Task: estimate the PBE+D3(BJ) result for CuSe in Fm-3m.
Answer: electronic DOS in a window of about ±0.2 eV centered on the Fermi energy 0.501 states/eV per atom, average electron speed at the Fermi level 8.435 10⁵ m/s and total energy with respect to the P63/mmc structure -12.71 meV atom⁻¹

Q: What does rev-vdW-DF2 give for orthorhombic Sn2Li7 in Cmmm (+0.5% uniaxial strain parallel to [010])?
A: The electronic DOS in a window of about ±0.4 eV centered on the Fermi energy is 0.179 states/eV per atom, the E(ε) − E(0) is 0.058 meV atom⁻¹ and the uniaxial stress (tension positive) is 0.284 GPa.

Q: What does DFT (r2SCAN) give for cubic perovskite AlLaO3 (+2% biaxial (111) strain at constant perpendicular cell length)?
A: The E(ε) − E(0) is 13.83 meV atom⁻¹ and the ⟨σ_∥⟩ (tension positive) is 9.734 GPa.

Q: What does PET-OMat-S (machine-learned potential) give for Cs2HfVBr6 in P-3m1?
A: The lowest zone-centre optic mode frequency (negative when imaginary) is -112.2 cm-1.

Task: estimate the SevenNet-l3i5 (machine-learned potential) result for rhombohedral NbTa2Hf2C5 in R-3m.
Answer: lowest zone-centre optic mode frequency (negative when imaginary) 73.00 cm-1

Task: estimate the DFT (PBEsol) result for Al2AsN in Cm.
Answer: volume per atom 16 Å3/atom

Task: estimate the PBEsol+U result for monoclinic CuAgNaF4 in Pc.
Answer: magnetic moment 0.1 μB/atom

Q: What does DFT (PBE) give for β-Ge3N4 in P63/m (+1% uniaxial strain parallel to [0001]) (remark: doubtful)?
A: The hole effective mass m_h* harmonically averaged over directions is 1.782 m_0.

Task: estimate the DFT (PBE) result for IrCo3Si4 in Pm (on the lattice of IrPd3Si4).
Answer: electronic DOS in a window of about ±0.2 eV centered on the Fermi energy 0.807 states/eV per atom and maximum atom-resolved spin moment 0.000 μ_B

Task: estimate the GW (G₀W₀@PBE) result for γ-CuI in F-43m.
Answer: calculated min. direct gap 1.747 eV
Experiment gives it a band gap of 3.0 eV.

Task: estimate the DFT (r2SCAN) result for tetragonal Al2Hf3Sr3C2 in P-4m2 (in the unit cell of Ba3Hf3Al2C2).
Answer: electronic DOS in a window of about ±0.2 eV centered on the Fermi energy 0.393 states/eV per atom

Task: estimate the MACE-MPA-0+D3(BJ) (machine-learned potential) result for monoclinic In2SiGeO7 in Cm.
Answer: volume per atom 13 Å3/atom

Task: estimate the SevenNet-l3i5 (machine-learned potential) result for Mg3Zn4S3Se4 in Imm2.
Answer: volume per atom 23 Å3/atom

Q: What does DFT (PBEsol) give for tetragonal VInO4 in I41/a (+0.75% uniaxial strain parallel to [110])?
A: The lattice parameter c is 10.87 angstrom, the crystal density is 5.817 g/cc, the average nearest-neighbor distance ⟨d_NN⟩ is 1.816 angstrom, the minimum first-shell distance around V is 1.729 angstrom, the longest center-to-vertex distance in the V coordination polyhedron is 1.738 angstrom and the average lateral strain is -0.331 %.
In the lab, unstrained VInO4 (phase not stated) shows a density of 4.61 g/cm³ (crystalline phase).

Q: What does DFT (PBE) give for tetragonal Nb3HfSe8 in P-4m2 (pressurized to 1 GPa) (remark: doubtful)?
A: The electronic DOS in a window of about ±0.4 eV centered on the Fermi energy is 0.832 states/eV per atom.

Task: estimate the revPBE result for monoclinic Pb2MnTaSi2 in C2/m.
Answer: electronic DOS in a window of about ±0.2 eV centered on the Fermi energy 0.579 states/eV per atom, spin polarisation of the electronic states near the Fermi level -26.15 % and maximum atom-resolved spin moment 3.652 μ_B

Task: estimate the r²SCAN+rVV10 result for NbSTe in R3m.
Answer: electronic DOS in a window of about ±0.2 eV centered on the Fermi energy 0.983 states/eV per atom and average electron speed at the Fermi level 2.075 10⁵ m/s

Q: What does DFT (PBE) give for orthorhombic TiGeO4 in Pmmm (+1% uniaxial strain parallel to [100])?
A: The unit-cell edge length a is 2.958 angstrom, the b-axis lattice constant is 6.458 angstrom, the lattice parameter c is 6.464 angstrom, the crystal density is 4.963 g/cc, the average nearest-neighbor distance ⟨d_NN⟩ is 1.937 angstrom and the minimum first-shell distance around Ge is 1.922 angstrom.

Q: What does HSE06@PBE give for orthorhombic ZnCdSSe in Pmm2 (-1% (010) biaxial strain)?
A: The calculated energy gap is 1.8 eV.
When Cd0.5Zn0.5S0.5Se0.5 (wurtzite, P63mc) is measured, the band gap is 2.43 eV (film, 300 K, optical transmission).

Task: estimate the DFT (PBE) result for hexagonal Cr6LuGe6 in P6/mmm.
Answer: magnetic moment 0.0 μB/atom

Q: What does SCAN give for fcc Pd?
A: The electronic DOS in a window of about ±0.2 eV centered on the Fermi energy is 2.013 states/eV per atom and the average electron speed at the Fermi level is 3.013 10⁵ m/s.

Q: What does DFT (PBEsol) give for monoclinic NiCoSi2 in P21 (-2% uniaxial strain parallel to [100])?
A: The volume per atom is 11 Å3/atom.

Q: What does DFT (PBE) give for cubic WN2 in Fd-3m (+1.5% uniaxial strain parallel to [001]) (remark: doubtful)?
A: The static dielectric constant ε_0 is 31.

Q: What does DFT (LDA) give for ScN in P63/mmc (+0.75% biaxial strain in the (0001) plane)?
A: The E(ε) − E(0) is 1.704 meV atom⁻¹ and the ⟨σ_∥⟩ (tension positive) is 2.787 GPa.

Task: estimate the WC result for trigonal ZnMgO2 in P3m1 (remark: doubtful: it includes the strain energy of another functional's geometry).
Answer: total energy with respect to the Cm structure 1.15 meV atom⁻¹

Q: What does DFT (r2SCAN) give for orthorhombic Ti2ZrN3 in Immm (-3% (001) biaxial strain)?
A: The longest center-to-vertex distance in the N coordination polyhedron is 2.232 angstrom and the ε_⊥ (normal to the (001) plane) is 2.081 %.

Q: What does DFT (PBE) give for tetragonal In2CO in P4/mmm (+1% (001) biaxial strain)?
A: The electronic DOS in a window of about ±0.2 eV centered on the Fermi energy is 0.159 states/eV per atom, the average electron speed at the Fermi level is 7.663 10⁵ m/s, the E(ε) − E(0) is 1.620 meV atom⁻¹ and the ⟨σ_∥⟩ (tension positive) is 2.102 GPa.

Task: estimate the hybrid DFT (HSE06) result for orthorhombic TaCrO4 in Cmmm (-3% (001) biaxial strain).
Answer: maximum atom-resolved spin moment 2.867 μ_B

Task: estimate the DFT (PBEsol) result for rhombohedral Zn3CdMgSe5 in R3m.
Answer: crystal density 4.980 g/cc, average nearest-neighbor distance ⟨d_NN⟩ 2.472 angstrom, unit-cell edge length a 4.080 angstrom, lattice parameter c 50.48 angstrom and Se-site bond length averaged over the 4 nearest neighbours 2.509 angstrom

Q: What does DFT (PBE) give for HfWMo2N4 in P2/m?
A: The minimum first-shell distance around N is 2.171 angstrom and the longest center-to-vertex distance in the N coordination polyhedron is 2.255 angstrom.

Q: What does DFT (r2SCAN) give for post-perovskite MgNaF3 (initial space group Cmcm)?
A: The bulk modulus B is 72 GPa.
In the lab, MgNaF3 (Cmcm) shows a bulk modulus of 54 GPa (powder, high-pressure XRD equation of state extrapolated to zero pressure).

Q: What does DFT (r2SCAN) give for trigonal Sn2In4Au3 in P-3m1 (uniaxially strained by +2.25% along [0001], zero transverse strain)?
A: The average nearest-neighbor distance ⟨d_NN⟩ is 2.873 angstrom, the minimum first-shell distance around Sn is 2.895 angstrom and the longest center-to-vertex distance in the Sn coordination polyhedron is 2.925 angstrom.